PBEsol against the same mixture predicts that thortveitite-type Cr2P2O7 (compare: mixture) has a PBEsol energy relative to the mixture of competing phases of 125 meV/atom.
r2SCAN+U predicts that Ca1 Cl6 V2 (P-31m, no. 162) has a ΔHf of -1.97 eV/atom.
HSEsol gives Ag2 Se4 Sn1 Sr1 (P3_121, no. 152) a calculated lowest direct bandgap of 1.45 eV, a calculated energy gap including spin-orbit interaction of 1.37 eV, a density ρ of 5.45 g/cc and an E_compound − E_competing phases of 28 meV/atom.
LDA gives L12 La3In (Pm-3m, no. 221) (compare: elements) a V_LDA of 29.49 A^3/atom, an E_form calculated within the LDA of -0.336 eV/atom and a maximum atomic moment m_max within the LDA of 0.00 μB. In the lab, it shows a volume of 32.88 Å³/atom (diffraction).
PBE predicts that Cr1 Cs5 S4 (P4_2/nmc, no. 137) has a net magnetic moment μ of 0.00 μ_B/atom.
HSE06 gives Cl7 Tl1 Y2 (Cm, no. 8) a cell volume per atom of 30.6 A^3/atom.
r2SCAN gives Ni1 Y1 (Cmcm, no. 63) a compression modulus of 80 GPa.
PBE predicts that B4 Hf1 Ta1 (P6/mmm, no. 191) has a net magnetic moment μ of 0.00 μ_B/atom.
r2SCAN+rVV10 predicts that Rb2(OH)2·H2O (Pm, no. 6) has a cell volume per atom of 13.5 A^3/atom.
PBE gives B5 Ce2 Sc1 (Pmma, no. 51) a cell volume per atom of 12.8 A^3/atom.
r2SCAN gives Cs2 F6 Ge1 Xe1 (I4/mmm, no. 139) an ε∞ (r2SCAN) of 2.22.
PBE gives Nb1 Si1 Ta2 (Pnma, no. 62) a net magnetic moment μ of 0.00 μ_B/atom.
PBEsol+DMFT at 600 K with J = 0.65 eV and a fixed double counting, paramagnetic gives Cr1 Fe1 Ni2 (P4/mmm, no. 123) (j: 0.65, double counting: fixed, kelvin: 600) a band gap of the paramagnetic state from DMFT of 0.0 eV, an effective mass enhancement from dynamical mean-field theory of 2.3, a γ per formula unit (DMFT) of 37.6 mJ/(mol K²), a maximum single-axis long-lived local moment of the paramagnetic phase from DMFT of 1.5 μB and a maximum instantaneous local moment along a single axis (DMFT) of 2.51 μB.
r2SCAN gives Cu1 F6 Na1 (R-3, no. 148) a net magnetic moment μ of 0.00 μ_B/atom.
r2SCAN gives Ge1 Na2 O3 (C2/c, no. 15) (spin polarisation off) a density ρ of 4.43 g/cc and an E_coh per atom of 4.31 eV/atom. Experiment gives Ge1 Na2 O3 (Cmc21) a density of 3.31 g/cm³ (295 K).
r2SCAN+U gives Mn2TeO6 (P21/c) a cell volume per atom of 10.8 A^3/atom.
r2SCAN+U gives Cl7 Mn1 P1 (P6_3, no. 173) a density ρ of 2.21 g/cc.
PBE predicts that TiNi2ZnSb2 (P-4m2) has a cell volume per atom of 17.6 A^3/atom.
HSEsol predicts that paraelectric SbSI has a net magnetic moment μ of 0.00 μ_B/atom.
DD-r2SCANH with spin-orbit coupling predicts that α-TeO2 (P41212) has a bandgap difference (lowest direct − fundamental, DD-r2SCANH) of 0.06 eV.
G0W0 with the Bethe-Salpeter equation (from r2SCAN) predicts that LiPO3 (C2/c) has a G0W0-BSE energy of the first direct exciton of 8.91 eV and a calculated electron–hole binding energy counted in the optical gap E_opt of 1.18 eV.
r2SCANh gives Ac4BiO4Br (P4/mmm) a ΔHf of -3.10 eV/atom.
r2SCAN predicts that Li6IrPt2 (R-3m) has a cell volume per atom of 13.4 A^3/atom.
r2SCAN gives Cs1 F5 Si1 (Pnma, no. 62) a cell volume per atom of 16.2 A^3/atom.